Within r²SCAN+U, Bi4MnFe3O12 [P1] is found to have a maximum local moment m_max of 3.79 μB, a μ_0M_s of 0.04 T and an energy by which FM order is favored over the best competing order of -106 meV per magnetic atom. Within r2SCAN, Cr3P [I-4, tetragonal] is found to have a maximum local moment m_max of 2.78 μB, a μ_0M_s of 0.00 T, a magnitude of the spin polarisation of the Fermi-level density of states of 0.00 % and an energy by which FM order is favored over the best competing order of -146 meV per magnetic atom. Within r2SCAN, LaNi3Rh2 [P6/mmm, hexagonal] is found to have a maximum local moment m_max of 0.71 μB, a μ_0M_s of 0.37 T, a magnitude of the spin polarisation of the Fermi-level density of states of 40 % and an energy by which FM order is favored over the best competing order of 21 meV per magnetic atom. Within r2SCAN, Co4AlGe3 [R3] is found to have a maximum local moment m_max of 0.88 μB, a μ_0M_s of 0.36 T, a magnitude of the spin polarisation of the Fermi-level density of states of 98 % and an energy by which FM order is favored over the best competing order of 9 meV per magnetic atom. ThCr2Si2 [I4/mmm, tetragonal] was studied in r2SCAN, where its maximum local moment m_max equals 3.01 μB, its μ_0M_s equals 0.00 T, its magnitude of the spin polarisation of the Fermi-level density of states equals 0.00 % and its energy by which FM order is favored over the best competing order equals -333 meV per magnetic atom. When it is measured, the ordered moment is 1.2 μB (for Cr, give or take 0.15, at 1.5 K, by neutron diffraction, on a powder). CrOF [Pmn21] was studied in r²SCAN+U+rVV10, where its maximum local moment m_max equals 2.31 μB, its μ_0M_s equals 0.00 T and its energy by which FM order is favored over the best competing order equals -10 meV per magnetic atom. Ni2Pd3 [C2/c, monoclinic] was studied in r2SCAN, where its maximum local moment m_max equals 1.07 μB, its μ_0M_s equals 0.47 T, its magnitude of the spin polarisation of the Fermi-level density of states equals 74 % and its energy by which FM order is favored over the best competing order equals 34 meV per magnetic atom. Within r²SCAN+U, V2F7 [C2/c] is found to have a maximum local moment m_max of 1.52 μB, a μ_0M_s of 0.00 T and an energy by which FM order is favored over the best competing order of -2 meV per magnetic atom. MnFeGa [P6_3/mmc, hexagonal] was studied in r2SCAN, where its maximum local moment m_max equals 3.50 μB, its μ_0M_s equals 1.75 T, its magnitude of the spin polarisation of the Fermi-level density of states equals 71 % and its energy by which FM order is favored over the best competing order equals 30 meV per magnetic atom. Within r²SCAN+U, LiNbO3-type FeInO3 [R3c, rhombohedral] is found to have a maximum local moment m_max of 3.93 μB, a μ_0M_s of 0.00 T and an energy by which FM order is favored over the best competing order of -162 meV per magnetic atom. Ni2Pd13 [P-1, triclinic] was studied in r2SCAN, where its maximum local moment m_max equals 1.26 μB, its μ_0M_s equals 0.36 T, its magnitude of the spin polarisation of the Fermi-level density of states equals 72 % and its energy by which FM order is favored over the best competing order equals 68 meV per magnetic atom. Within r2SCAN, CeTiGe [P4/nmm, tetragonal] is found to have a maximum local moment m_max of 1.10 μB, a μ_0M_s of 0.43 T, a magnitude of the spin polarisation of the Fermi-level density of states of 29 % and an energy by which FM order is favored over the best competing order of 13 meV per magnetic atom. Pb3CrS5 [P6_3/mcm, hexagonal] was studied in r2SCAN, where its maximum local moment m_max equals 2.66 μB, its μ_0M_s equals 0.00 T, its magnitude of the spin polarisation of the Fermi-level density of states equals 0.00 % and its energy by which FM order is favored over the best competing order equals -66 meV per magnetic atom. Within r2SCAN, Y-124 (Ba2YCu4O8) is found to have a maximum local moment m_max of 0.47 μB, a μ_0M_s of 0.00 T and a magnitude of the spin polarisation of the Fermi-level density of states of 0.00 %. Within r2SCAN, Fe2Rh5Ge [Pbam, orthorhombic] is found to have a maximum local moment m_max of 3.44 μB, a μ_0M_s of 1.07 T, a magnitude of the spin polarisation of the Fermi-level density of states of 5 % and an energy by which FM order is favored over the best competing order of 70.9 meV per magnetic atom. AlCrF6 [Fm-3m] was studied in r2SCAN (remark: the magnetic order is undecided), where its maximum local moment m_max equals 2.39 μB and its μ_0M_s equals 0.35 T. Mn5CuGa4 [P4/mmm, tetragonal] was studied in r2SCAN, where its maximum local moment m_max equals 3.73 μB, its μ_0M_s equals 0.35 T, its magnitude of the spin polarisation of the Fermi-level density of states equals 12 % and its energy by which FM order is favored over the best competing order equals -56 meV per magnetic atom. Within r2SCAN, Mn3B2 [P4/mbm, tetragonal] is found to have a maximum local moment m_max of 2.08 μB, a μ_0M_s of 1.48 T, a magnitude of the spin polarisation of the Fermi-level density of states of 56 % and an energy by which FM order is favored over the best competing order of 10 meV per magnetic atom. Within r²SCAN+U, LiV4O5F7 [P1] (remark: the magnetic order is undecided) is found to have a maximum local moment m_max of 0.77 μB, a μ_0M_s of 0.00 T and an energy by which FM order is favored over the best competing order of -1 meV per magnetic atom. Within r²SCAN+U+rVV10, CrTcOF5·4H2O [P2_1, monoclinic] is found to have a maximum local moment m_max of 2.25 μB, a μ_0M_s of 0.00 T and an energy by which FM order is favored over the best competing order of -98 meV per magnetic atom. SrV3O8 [C2/m, monoclinic] was studied in r²SCAN+U (remark: the magnetic order is undecided), where its maximum local moment m_max equals 0.77 μB, its μ_0M_s equals 0.07 T and its energy by which FM order is favored over the best competing order equals 0.0 meV per magnetic atom. MnNi3 [I4/mmm] was studied in r2SCAN, where its maximum local moment m_max equals 3.53 μB, its μ_0M_s equals 1.47 T, its magnitude of the spin polarisation of the Fermi-level density of states equals 66 % and its energy by which FM order is favored over the best competing order equals 14 meV per magnetic atom. Experiment gives MnNi3 (alloy, Pm-3m) an ordered moment of 3.2 μB (for Mn, Neutron diffraction). Experiment gives MnNi3 (L1_2, Pm-3m) a saturation magnetisation of 1 T. Within r2SCAN, Mn5Co6Ge [P-3m1, trigonal] is found to have a maximum local moment m_max of 3.08 μB, a μ_0M_s of 1.78 T, a magnitude of the spin polarisation of the Fermi-level density of states of 99 % and an energy by which FM order is favored over the best competing order of 11 meV per magnetic atom. LiCo4B4 [P4_2/n, tetragonal] was studied in r2SCAN, where its maximum local moment m_max equals 0.62 μB, its μ_0M_s equals 0.00 T, its magnitude of the spin polarisation of the Fermi-level density of states equals 0.00 % and its energy by which FM order is favored over the best competing order equals -12 meV per magnetic atom.